First-principles data

Task: estimate the HSE result for Sr2TeSeV4O16 (space group C2/m, monoclinic) (+1.5% uniaxial strain along [100], other dimensions held).
Answer: theoretical band gap 2.47 eV

Task: estimate the PBEsol+SOC result for Ba2FeBiO6 (space group Fm-3m, cubic) (remark: not the ground state).
Answer: theoretical band gap 0.00 eV

Task: estimate the PET-MAD-S 1.6 (machine-learned potential) result for Sr2HfSe4 (space group I4/mmm, tetragonal).
Answer: formation energy -1.88 eV per atom

Task: estimate the RPA@r2SCAN result for Hg2InAlCl4 (space group Cm, monoclinic) (remark: doubtful: it includes the strain energy of another functional's geometry).
Answer: formation energy -1.13 eV per atom

Q: What does LDA give for AgSbTe2 (space group Amm2) (on the lattice of AuSbTe2)?
A: The density of states within about 0.2 eV of the Fermi level is 0.417 states/eV per atom and the mean Fermi velocity is 6.792 10⁵ m/s.

Q: What does optB86b-vdW give for Y3RuPb3Ge2 (space group P-62m)?
A: The density of states within about 0.2 eV of the Fermi level is 0.500 states/eV per atom.

Q: What does SevenNet-l3i5 (machine-learned potential) give for La4ZnAg2Ga (space group R-3m, rhombohedral)?
A: The volume is 27.7 Å³ per atom.

Task: estimate the PET-OMat-S+D3(BJ) (machine-learned potential) result for CdGa2SnAs4 (space group I-42m) (remark: without LO-TO splitting).
Answer: highest zone-center phonon frequency 239 cm⁻¹

Q: What does HSE give for Sc3InGaN5 (space group Imm2, orthorhombic) (-4.5% biaxial strain in the (001) plane)?
A: The lattice constant a is 3.018 Å, the lattice constant b is 4.315 Å, the lattice constant c is 16.19 Å, the density is 6.133 g/cm³, the mean distance to the nearest neighbour is 2.149 Å and the shortest distance from Ga to its first shell of neighbours is 2.111 Å.

Q: What does r2SCAN+D3(BJ) give for C9H9ClO3 (space group P21) (at 2 GPa)?
A: The theoretical smallest direct gap is 3.294 eV.

Q: What does r2SCAN+rVV10 give for cubic perovskite CaVO3 (on the lattice of SrVO3)?
A: The theoretical band gap is 0.00 eV.

Task: estimate the r²SCAN result for MgAl2Se4 (space group Ima2, orthorhombic) (Ima2 order).
Answer: volume 25.1 Å³ per atom

Q: What does r2SCAN+SOC give for triuranium silicide (U3Si) (space group I4/mmm, tetragonal)?
A: The density of states within about 0.2 eV of the Fermi level is 1.984 states/eV per atom and the energy relative to the Pm-3m structure is -30.61 meV/atom.

Q: What does r²SCAN give for Ru3Al2Co7 (space group P3m1, trigonal)?
A: The net magnetic moment is 0.96 μB per atom.

Q: What does rev-vdW-DF2 give for Na5CuO2Te (space group P4/mmm, tetragonal) (+3.6% shear strain between [100] and [001])?
A: The theoretical band gap is 1.44 eV.

Task: estimate the HSE06+D3 result for HfZr2S5Te (space group P1, triclinic) (P1 order with 44% unlike pairs).
Answer: volume 24.9 Å³ per atom

Q: What does MS-B86bl give for tantalum diarsenide (TaAs2) (space group C2/m, monoclinic) (+2% biaxial strain in the (001) plane)?
A: The energy relative to the unstrained cell is 12.98 meV/atom and the mean in-plane stress, positive in tension is 5.653 GPa.

Task: estimate the SevenNet-0 (machine-learned potential) result for Pr2ZnSi (space group P4/mmm, tetragonal).
Answer: lowest optical phonon at the zone centre (negative if imaginary) 47.60 cm⁻¹

Task: estimate the LDA result for C18H8Se4 (space group P21/c) (on the lattice of C18H8S4).
Answer: mean electron effective mass 2.80 electron masses

Task: estimate the GW (G₀W₀@r2SCAN) result for Li2HPSe4 (space group P1, triclinic).
Answer: theoretical smallest direct gap 3.398 eV

Q: What does PET-OMat-S (machine-learned potential) give for Cr4AgZnSe8 (space group F-43m)?
A: The formation energy is -0.52 eV per atom.

Q: What does LDA give for B2 indium monotelluride?
A: The density of states within about 0.2 eV of the Fermi level is 0.650 states/eV per atom and the mean Fermi velocity is 7.844 10⁵ m/s.

Task: estimate the PET-OMat-S (machine-learned potential) result for Au3AgSn3 (space group Cm, monoclinic).
Answer: volume 22.8 Å³ per atom

Q: What does r²SCAN give for Sc5Pb3 (space group P63/mcm)?
A: The lattice constant a is 8.517 Å, the lattice constant c is 6.193 Å, the density is 7.224 g/cm³ and the mean distance to the nearest neighbour is 2.949 Å.
As measured, it has a = 8.467, c = 6.158 Å (diffraction).

Task: estimate the GGA-PBEsol result for LuPt5 (space group P6/mmm, hexagonal).
Answer: formation energy -0.59 eV per atom

Task: estimate the r2SCAN-L result for Zr3Ru2Si4 (space group C2/m).
Answer: formation energy -0.77 eV per atom

Q: What does r2SCAN+D3(BJ) give for HgTeSe2 (space group C2/m, monoclinic)?
A: The bulk modulus is 33 GPa.

Task: estimate the AM05 result for Sn2C3Si3 (space group Amm2, orthorhombic).
Answer: density of states within about 0.2 eV of the Fermi level 0.303 states/eV per atom

Q: What does GGA-PBEsol give for MgCdS2 (space group P3m1, trigonal) (on the lattice of MgZnS2)?
A: The hole mass (harmonic mean over directions) is 0.524 m_e.

Task: estimate the GGA-PBEsol result for In2Ga2SbTe3 (space group Imm2) (on the lattice of Al2In2SbTe3).
Answer: mean distance to the nearest neighbour 2.908 Å and mean distance from the Ga site to its 6 nearest neighbours 2.954 Å

Q: What does HSE12s give for AuAg2Sb4 (space group C2/m, monoclinic)?
A: The volume is 24.9 Å³ per atom.

Q: What does HSE give for CaMg2MnSe4 (space group Fmmm)?
A: The theoretical band gap is 2.21 eV.